First-principles data

Q: What does PBEsol give for GdCo2Ni3 [Cmmm] (remark: not the ground state)?
A: The formation energy per atom is -0.21 eV atom⁻¹.

Q: What does LDA give for indium incorporated on the silicon sublattice in Li4Rh2HgSi [R3m, #160] (1-in-4 replacement)?
A: The a-axis lattice constant is 4.210 angstrom, the unit-cell edge length c is 20.96 angstrom, the average distance from the impurity site to the 8 nearest atoms is 2.664 angstrom and the ΔV_atom/V_atom is 2.847 %.

Task: estimate the LDA result for hafnium incorporated on the zirconium sublattice (site 4 of 4) in ordered ZrAs1.5P0.5 [Pm, #6] (25% Hf doping).
Answer: DOS within ~0.4 eV of E_F 0.187 states/eV per atom

Task: estimate the PBEsol result for Ba3Pd6P3SbAs2 [Cm, #8].
Answer: DOS within ~0.4 eV of E_F 0.410 states/eV per atom and mixing enthalpy with respect to P4mm BaPd2PAs and P4mm BaPd2PSb 5.826 meV/atom

Q: What does HSE03 give for the (0 1 0) face of AgAlSSe [Cc, #9] (12.5 Å slab)?
A: The IP is 6.34 eV.

Task: estimate the PBE result for the (100) surface of GaAl2As3 [I-4m2] (8.1 Å film).
Answer: specific surface energy 0.65 J/m²

Task: estimate the PBEsol result for the (0 1 0) face of alumotantite (AlTaO4) (5.6 Å slab).
Answer: IP 7.55 eV

Q: What does PBE give for neutral lithium in an interstitial position in Bi2RuFeO6 [R3, #146] (supercell size: 30 atoms) (remark: not the ground state)?
A: The greatest distance moved by any host atom is 0.656 angstrom.

Task: estimate the LDA result for AgAu [P63/mmc].
Answer: DOS within ~0.4 eV of E_F 0.274 states/eV per atom, Γ-point frequency of the computational cell's topmost phonon branch 176.9 cm-1 and mixing energy relative to Au and Ag in the P63/mmc structure -43.04 meV/atom

Q: What does PBEsol give for A15 Nb3Sn [Pm-3n]?
A: The formation energy per atom is -0.22 eV atom⁻¹.
Measurements on NbSn0.3333 (alloy, Pm-3n) find a formation enthalpy of -21.59 kJ/mol (298 K, Knudsen effusion mass spectrometry at high temperature).

Q: What does PBEsol0 give for barium incorporated on the lanthanum sublattice in La2O3 [C2/m, #12] (doped with 16.7% barium and biaxially strained by -4.5% in the (11-20) plane)?
A: The computed largest gap near E_F is 3.096 eV, the computed energy of the lowest unoccupied state relative to the highest occupied state is 2.491 eV, the net μ_spin per cell is 1 Bohr magnetons and the maximum local spin moment is 0.647 Bohr magnetons.
As measured, undoped La2O3 (P-3m1) has a band gap of 6.0 eV (approximate).

Q: What does PBEsol give for the (1 1 0) face of GaP (3.8 Å slab)?
A: The E_vac − E_CBM is 3.81 eV.
Experimentally, the (110) surface of GaP (F-43m) has an electron affinity of 3.74 eV ((110) face, photoemission ionisation energy less the band gap).

Task: estimate the LDA result for an atomically thin sheet of Bi2Te3 [R-3m, #166] (1L nanosheet).
Answer: E_vac − E_CBM 4.65 eV
In the lab, Bi2Te3 (R-3m) shows an electron affinity of 5.2 eV.

Task: estimate the r2SCAN result for cubic diamond (C).
Answer: V/N 5.7 A^3/atom
In the lab, it shows a volume of 5.67 Å³/atom (diffraction).

Task: estimate the PBEsol result for the (11-20) face of In2ScAlAs4 [P3m1, #156] (8.4 Å slab).
Answer: average nearest-neighbor distance 2.538 angstrom, slab thickness between the outermost nuclei 6.974 angstrom and min. internuclear distance 2.410 angstrom

Q: What does PBEsol give for the (0001) face of WSn2 [P6_222, #180] (15.0 Å slab) (remark: doubtful: it includes the strain energy of another functional's geometry)?
A: The specific surface energy is 1.04 J/m².

Task: estimate the PET-MAD-S 1.6 (machine-learned potential) result for ordered Al0.5In0.5B2N3 [Cm, #8].
Answer: G_VRH 81.53 GPa, E_VRH 211.8 GPa, Γ-point frequency of the computational cell's topmost phonon branch 1335 cm-1, mixing enthalpy with respect to Cm AlB2N3 and Cm InB2N3 22.79 meV/atom, ν (Hill average) 0.299 and speed of sound (longitudinal, polycrystalline) 8.658 km s⁻¹

Q: What does MS2 give for Ga substituting for Si (site 3 of 3) in Si5C3Ge2 [Imm2] (10% Ga) (remark: doubtful)?
A: The DOS within ~0.4 eV of E_F is 0.108 states/eV per atom.

Task: estimate the HSE06 result for chromium incorporated on the niobium sublattice in NbWSe4 [P-6m2, #187] (1-in-4 replacement).
Answer: net μ_spin per cell 2.819 Bohr magnetons and maximum local spin moment 2.857 Bohr magnetons

Task: estimate the PBE result for a neutral titanium vacancy defect (site 3 of 3) in ordered Hf0.25Ti0.75O2 [P2, #3] (24-atom simulation cell, with respect to the elemental phases) (remark: doubtful: it includes the strain energy of another functional's geometry).
Answer: energy of formation 15.88 eV

Task: estimate the r2SCAN result for the (11-20) face of Cu5Zn2 [R-3m, #166] (5.3 Å slab) (remark: doubtful: it includes the strain energy of another functional's geometry).
Answer: specific surface energy 1.54 J/m²

Q: What does PBE give for TiAl4 [C2/m, #12]?
A: The min. internuclear distance is 2.661 angstrom.

Q: What does PBEsol give for Sb substituting for Si (site 2 of 2) in TaTi3Si4 [Pmmm] (1 in 16)?
A: The substitution energy E_sub is 1.15 eV.

Task: estimate the MACE-MPA-0 (machine-learned potential) result for TaNb2P3 [Fdd2, #43].
Answer: formation energy per atom -0.94 eV atom⁻¹